Simulation summary

TiSnSe4 (space group #156), bismuth at the titanium position (Bi_Ti), 1 of 4 replaced by PBE+D3(BJ) → lattice constant a 3.788 Å, lattice constant c 11.70 Å, mean distance from the doped site to its 6 nearest neighbours 2.822 Å, change in volume per atom 2.973 %
rock-salt cerium monosulfide, (110)-oriented surface, film thickness 7.9 Å by PBEsol → mean distance to the nearest neighbour 2.750 Å, distance between the film's outermost nuclei 6.067 Å, shortest distance between two atoms 2.696 Å
KRbAgAlF6 (space group #216), neutral missing potassium atom (v_K), calculated in a cell of 40 atoms by PBE → net spin moment of the cell 1 μB, largest spin moment on one atom 0.187 μB
Hf3MoN2 (space group #5) by r2SCAN → density of states within about 0.4 eV of the Fermi level 0.479 states/eV per atom
CdZnO2 (space group Cm), neutral Cd vacancy, under +3% of biaxial strain in the (10-10) plane (on the ordered crystal's own axes), 36-atom cell by r2SCANh → net spin moment of the cell 2 μB, largest spin moment on one atom 0.465 μB
3C-carborundum (space group #216) by GFN1-xTB (tight binding) → shear modulus (Hill average) 137.3 GPa, Young's modulus (Hill average) 336.7 GPa, energy of mixing from Si and C in the Fd-3m structure 27.48 meV/atom, Poisson's ratio (Hill average) 0.226, longitudinal speed of sound in a polycrystal 11.46 km/s, transverse speed of sound in a polycrystal 6.819 km/s [measured: shear modulus 192 GPa (zinc blende (3C, beta), quoted earlier experiment), Young's modulus 440 GPa (3C), Poisson's ratio 0.2 (chemical vapour deposited), longitudinal speed of sound 11.2 km/s (cubic); SiC (phase not stated): transverse speed of sound 7640 m/s (ceramic, density 3.1 g/cm3, acoustic microscopy pulse echo)]
InBP2 (space group #160), (11-20)-oriented surface, film thickness 7.3 Å by r2SCAN+SOC → ionization potential 5.15 eV
Cd6SSe5 (space group #146), gold at the cadmium position (Au_Cd) (site 3 of 4), 1 of 12 replaced by SevenNet-0 (machine-learned potential) → substitution energy 1.33 eV
RuRh2CoAl4 (space group #99) by PBEsol (remark: without LO-TO splitting) → highest zone-center phonon frequency 413 cm⁻¹
WMoS2Te2 (space group #8), two-dimensional crystal, 3-layer slab by r2SCAN+D3(BJ) → mean electron effective mass 0.47 electron masses
ZrTiGe2Si2 (space group F222) by PBEsol → volume 15.8 Å³ per atom
CaBe2Ge2 (space group #129), (100)-oriented surface, film thickness 5.9 Å by RPBE+D3 (remark: doubtful: it includes the strain energy of another functional's geometry) → surface energy 1.14 J/m²
BiAlS3 (space group #156), two-dimensional crystal, 3-layer slab by PBE+D3(BJ) → cleavage energy 0.43 J/m²
Sb4Te5Se (space group #1), neutral tellurium interstitial (Te_i), 30-site supercell, all Δμ = 0 relative to the elemental phases by MACE-MPA-0+D3(BJ) (machine-learned potential) → formation energy 1.70 eV
CdZnTe2 (space group #160), (11-20)-oriented surface, film thickness 4.5 Å by PBE0@PBE → ionization potential 6.31 eV
Al2TeSe, two-dimensional crystal by PBEsol+D3(BJ) (remark: doubtful) → ionization potential 5.09 eV